Calculated properties

- orthorhombic Al1 As1 Bi1 In1 (Pmm2, #25), in the InAlAsSb lattice: PBE (remark: without LO-TO splitting) top zone-centre optical mode 312 cm-1
- cubic manganese orthosilicate (Fd-3m, #227): rigid-ion Morse (force field) (remark: not the ground state) polycrystalline longitudinal sound velocity 7.550 km s⁻¹, isotropic aggregate VS 4.218 km s⁻¹, Debye temperature from elastic constants 637.2 K; vs measured: Mn2SiO4 (Pnma): Debye temperature 533 K (single crystal, from elastic constants, mean sound speed from measured single-crystal elastic constants); Mn2SiO4 (olivine, Pnma): longitudinal speed of sound 6.988 km/s (single crystal, 298 K, Hill average of single-crystal constants, resonance), transverse speed of sound 3.636 km/s (single crystal, 298 K, Hill average of single-crystal constants, resonance)
- tetragonal tin disulfide (I-42d, #122), +2.4% (001) biaxial strain: SevenNet-0 (machine-learned potential) cell volume per atom 31 Å3/atom
- orthorhombic O5 Ru1 W1 (Amm2, #38), +2.25% biaxial strain in (010), no Poisson relaxation: PBE calculated band gap 0.0 eV
- orthorhombic Al1 Cu6 Ge1 (Pmm2, #25): PBEsol cell volume per atom 12 Å3/atom
- Mo1 S1 Se1, nanosheet: r2SCAN (remark: doubtful) electron affinity χ 4.6 eV
- β-silicon carbide, +1% (001) biaxial strain: PBE0 calculated band gap 2.8 eV; vs measured: unstrained SiC (cubic, F-43m): band gap 2.39 eV (300 K)
- beta-silicon nitride, -1.5% (10-10) biaxial strain: WC hole effective mass mh* harmonically averaged over directions 0.987 m₀
- cubic Cu1 Fe1 O6 Sr2 (Fm-3m, #225): PBEsol cell volume per atom 11 Å3/atom
- Co3Au3Sn2 (R3m): LDA N(E) within ~0.2 eV of EF 0.974 states/eV per atom, spin polarization around the Fermi energy -48.75 %, largest atomic spin magnetic moment 1.426 Bohr magnetons
- tetragonal ordered Hf0.5Ti0.5N (P4/mmm, #123): PBE single-crystal elastic constant C13 116.9 GPa, single-crystal elastic constant C33 587.9 GPa, single-crystal elastic constant C44 141.4 GPa, Poisson's ratio νH in the Hill approximation 0.234, polycrystalline longitudinal sound velocity 7.123 km s⁻¹, isotropic aggregate VS 4.195 km s⁻¹
- C1 Ge1 Pb1 Te1, nanosheet, in-plane εxx = εyy = +1%: PBE mean nearest-neighbour distance 2.296 Å, thickness t measured between outermost atomic centres 5.700 Å, shortest Pb–neighbor distance in the first coordination shell 2.431 Å, largest Pb–ligand distance in the first coordination shell 2.431 Å
- Mg3SSe2 (I-4m2): PW91 (remark: doubtful) hole effective mass mh* harmonically averaged over directions 0.612 m₀
- tetragonal Al2 Hf1 O6 Pb1 (P4/mmm, #123): HSE06@PBE calculated direct band gap 4.092 eV
- In2GaAlS6 (R3): PBEsol density 4.383 g/cc, mean nearest-neighbour distance 2.431 Å, lattice constant a 6.306 Å, unit-cell edge length c 17.12 Å, average of the 4 shortest interatomic distances from the S site 2.533 Å
- trigonal Al3 As2 Sb1 (P3m1, #156): GW (G₀W₀@PBE) calculated band gap 1.4 eV
- monoclinic Al2 As3 Ga2 P1 (Cm, #8): PBE+D4 hole effective mass mh* harmonically averaged over directions 0.184 m₀
- MgCdCo2O4 (Pm): PBEsol average of the 4 shortest interatomic distances from the Co site 1.951 Å
- tetragonal Fe4 Mn8 Y1 (I4/mmm, #139): PBE calculated E_CBM − E_VBM over the mesh k-points only (may exceed the true Eg, taken as 0 if below 0.1 eV) 0.00 eV
- tetragonal O6 Pb2 Sn1 Ti1 (P4/mmm, #123): PBEsol+U effective mass of electrons 0.30 m₀
- trigonal Hg4 Mg2 S3 Te3 (P3m1, #156): PBEsol cell volume per atom 29 Å3/atom
- tetragonal Al3 Cu1 (P4/mmm, #123): EAM (force field) bulk elastic modulus 150 GPa
- orthorhombic ordered Ta0.5Nb0.5C (Imm2, #44), in the TaNbN2 lattice: PBE N(E) within ~0.2 eV of EF 0.749 states/eV per atom, average Fermi velocity 3.521 10⁵ m/s
- C40 NbSi2 (P6222): PET-MAD-S 1.6 (machine-learned potential) cell volume per atom 14 Å3/atom; vs measured: volume 14.60 Å³/atom (diffraction)
- orthorhombic O4 Sn3 Zn1 (Pmm2, #25): LDA (remark: doubtful: it includes the strain energy of another functional's geometry) E_f -1.4 eV per atom
- orthorhombic Au2 Cs1 Ge8 Rb5 (Pmm2, #25): PBEsol lattice constant a 6.948 Å, lattice constant b 12.31 Å, unit-cell edge length c 6.102 Å, density 4.883 g/cc, mean nearest-neighbour distance 2.892 Å, shortest Cs–neighbor distance in the first coordination shell 3.563 Å
- Si2GeSn (P3m1), -1.2% biaxial strain in the (10-10) plane: PBE N(E) within ~0.2 eV of EF 0.029 states/eV per atom, strain energy Es 3.349 meV per atom, average in-plane normal stress (+ tensile, − compressive) -1.773 GPa
- tetragonal barium oxide (P4/nmm, #129): PBE+D3(BJ) effective mass of electrons 0.44 m₀; vs measured: BaO (phase not stated): electron mass 0.86 m_e (500 to 700 K, polaron, Hall mobility)
- tetragonal Na2 Nb1 O6 Ta1 (P4/m, #83): PBEsol effective mass of electrons 0.41 m₀
- cubic Bi4 Gd1 La3 Pt4 (P-43m, #215): PBE cell volume per atom 28 Å3/atom
- tetragonal Ba1 Ca1 O4 V1 (I4mm, #107): PBE spin polarization around the Fermi energy 85.43 %, largest atomic spin magnetic moment 0.899 Bohr magnetons
- rhombohedral Ge4 Ni1 Pt3 Zr4 (R3m, #160): r2SCAN E_f -1.1 eV per atom